Computed values

| compound | symmetry | system | theory | remark | result | lab value |
|---|---|---|---|---|---|---|
| Bi2Li2O2SSe | P4mm | - | r²SCAN+D3(BJ) | - | computed minimum direct energy gap 1.918 eV | - |
| MgBaO2 | P3121 | - | MACE-MPA-0 (machine-learned potential) | - | E_form -2.68 eV/atom | - |
| NbTe2Br2 | P-1 | - | rev-vdW-DF2 | - | computed minimum direct energy gap 0.477 eV | - |
| Cu4As | I4/m | - | DFT (PBEsol) | without LO-TO splitting | top zone-centre optical mode 210 cm^-1 | - |
| Al4PAsSb2 | R3m | shear strain of +2.4% between the [1-100] and [11-20] directions | CAM-B3LYP+SOC | - | computed minimum direct energy gap 3.581 eV; energy difference ΔE with respect to the unstrained lattice 2.152 meV per atom; stress in shear 1.131 GPa | - |
| MoTaSiC3 | P3m1 | - | DFT (r2SCAN) | - | minimum optical phonon frequency ω_min at the Γ point (imaginary modes negative) 86.71 cm^-1 | - |
| Fr2TlScCl6 | Fm-3m | - | hybrid DFT (HSE06) | - | E_form -2.04 eV/atom | - |
| PbSi6C | P3m1 | - | DFT (PBEsol) | - | E_form 0.42 eV/atom | - |
| SnTi2 | P63/mmc | -1.5% equibiaxial strain in (0001) | DFT (LDA) | - | V/N 16.7 Å³/atom | unstrained SnTi2 (P63/mmc): volume 17.81 Å³/atom (diffraction) |
| Sc4InN5 | Immm | - | PET-OMAD-S (machine-learned potential) | - | E_form -1.62 eV/atom | - |
| InScLa2N | P4/mmm | - | optB88-vdW | doubtful: it includes the strain energy of another functional's geometry | enthalpy of mixing ΔH_mix from the Pm-3m end members Sc3InN and La3InN 81.80 meV per atom | - |
| NbRhGe | F-43m | +1.5% uniaxial strain along [110] | hybrid DFT (HSE06) | - | computed band gap 1.30 eV | - |
| ordered Sn0.4Si0.1Ge0.5 | Cm | - | BEEF-vdW | - | electronic density of states near the Fermi level (within about 0.2 eV) 0.054 states/eV per atom | - |
| ordered In0.5Al0.5N | P3m1 | [0001] axis strained by +1.5%, remaining dimensions unchanged | vdW-DF-cx | - | computed minimum direct energy gap 0.950 eV | In0.5Al0.5N (alloy, wurtzite, P63mc): optical gap 2.56 eV (film, sputtered on sapphire, degenerate n-type 10^20-10^21 cm-3, Burstein-Moss shifted) |
| AlBN2 | R3m | uniaxially strained by -0.75% along [0001] | PET-OMat-S (machine-learned potential) | - | V/N 8.2 Å³/atom | - |
| Na2InScSeS3 | Pm | - | DFT (r2SCAN) | without LO-TO splitting | top zone-centre optical mode 310 cm^-1 | - |
| Ga2CuAgSe4 | I-4 | pressure: 6 GPa | DFT (PBEsol) | without LO-TO splitting | top zone-centre optical mode 278 cm^-1 | - |
| Ag2Ti | P6/mmm | - | AM05 | - | electronic density of states near the Fermi level (within about 0.2 eV) 0.869 states/eV per atom; mean Fermi speed 3.707 10⁵ m/s | - |
| SnZr2 | I4/mmm | - | DFT (PBEsol) | - | bulk modulus 111 GPa | - |
| η-Ti3N2 | - | pressure: 4.5 GPa | revTPSS | - | electronic density of states near the Fermi level (within about 0.2 eV) 0.471 states/eV per atom | - |
| CdMg2S3 | Cc | - | DFT (r2SCAN) | without LO-TO splitting | top zone-centre optical mode 349 cm^-1 | - |
| Cu2Sb-type MnGeAl | - | - | HSE12 | - | computed band gap 0.00 eV | band gap 0 eV (metallic, no gap) |
| Hf2MgN | Cmcm | - | PET-OMat-S (machine-learned potential) | - | bulk modulus 105 GPa | - |
| InNbMg2 | P4/mmm | - | hybrid DFT (HSE06) | - | E_form -0.01 eV/atom | - |
| AlGa4InAs6 | P3m1 | - | DFT (r2SCAN) | doubtful | c-axis lattice thermal conductivity at 300 K 13.43 W/m-K | - |
| K2ZnMgF6 | Fm-3m | - | DFT (PBEsol) | - | E_form -2.93 eV/atom | - |
| HfO2 | P42/nmc | - | hybrid DFT (HSE06) | - | computed band gap 6.41 eV | HfO2 (monoclinic, P21/c): band gap 5.7 eV |
| RhFeBaP2 | I-4m2 | - | MACE-MPA-0 (machine-learned potential) | - | V/N 19.3 Å³/atom | - |
| Y4SeS5 | P-1 | - | DFT (r2SCAN) | - | ε_s 15.3 | - |
| Al5PAsSb3 | Imm2 | - | SevenNet-l3i5+D3(BJ) (machine-learned potential) | - | Debye temperature from elastic constants 281.0 K | - |
| orthorhombic ZnGeN2 | Pna21 | +2.25% equibiaxial strain in (001) | DFT (PBEsol) | - | ε_s 11.3 | - |
| Ca2RbCl5 | Immm | - | DFT (PBEsol) | - | minimum optical phonon frequency ω_min at the Γ point (imaginary modes negative) 40.52 cm^-1; average high-frequency dielectric constant 2.984; orientationally averaged refractive index in the long-wavelength limit 1.728 | - |